Computed values

* InSe (R3m), sheet, 3 layers: HSE06@PBE calculated E$_{g}$ 1.4 eV [observed: InSe (gamma, layered, R3m): optical gap 1.48 eV (few layers, 5 layers, 300 K, photoluminescence)]
* 2H-MoTe2 (P63/mmc), sheet, 2 layers: rev-vdW-DF2 calculated E$_{g}$ 0.9 eV [observed: MoTe2 (P63/mmc): optical gap 1.1 eV (nanostructure, 1 layer, absorption spectrum)]
* HfTiO$_{4}$ (hafnium titanium oxide) (P2/c), (001)-oriented surface, film thickness 7.6 Å: HSE06 calculated E$_{g}$ 3.8 eV [observed: HfTiO4 (orthorhombic, Pbcn): optical gap 3.42 eV (film, annealed, indirect allowed transition, XPS Hf:Ti 0.38:0.62, optical absorption)]
* InN, (110) film, about 11 Å thick, with Al for the outermost In: PBEsol calculated E$_{g}$ 0.3 eV
* VTiS$_{2}$Se$_{2}$, free-standing 2D crystal: PBE calculated E$_{g}$ 0.0 eV
* Hf-Cr compound HfCr$_{2}$ (P6$_{3}$/mmc), (10$\bar{1}$0)-oriented surface, film thickness 13.0 Å: PBEsol calculated E$_{g}$ 0.0 eV
* Nb$_{2}$RuWO$_{8}$ (niobium ruthenium tungsten oxide) (P$\bar{1}$): HSE06 calculated E$_{g}$ 0.0 eV
* Al3AsSb2 (Imm2): PBE0@PBE calculated E$_{g}$ 2.2 eV
* Ba-Sr compound BaSr (Pm$\bar{3}$m): PBEsol calculated E$_{g}$ 0.0 eV
* Sb$_{2}$Se$_{3}$, free-standing 2D crystal: PBEsol calculated E$_{g}$ 0.5 eV
* TiN (titanium nitride), slab model of the (11$\bar{2}$0) surface, ≈7-Å-thick layer: PBEsol calculated E$_{g}$ 0.0 eV
* B$_{4}$C$_{2}$TeSe, free-standing 2D crystal: HSE06 calculated E$_{g}$ 0.0 eV
* BiSbTe$_{3}$ (P2/m): r2SCAN+D4 calculated E$_{g}$ 0.3 eV
* Ga3AlAs4 (P3m1), (11-20) surface, 6.1 Å film: PBE0@PBE calculated E$_{g}$ 2.2 eV [observed: Ga0.75Al0.25As (alloy, F-43m): band gap 1.81 eV (film, 300 K, direct, reflectivity)]
* TiAl, (110) film, about 10 Å thick ({100} on the underlying cubic axes), with Co for the outermost Al: PBE calculated E$_{g}$ 0.0 eV
* Ga$_{3}$In$_{2}$As$_{3}$N$_{2}$ (C2): HSE06+D3(BJ) (remark: doubtful: the step to a band edge, which was taken from another method's bands, may not hold here) calculated E$_{g}$ 0.5 eV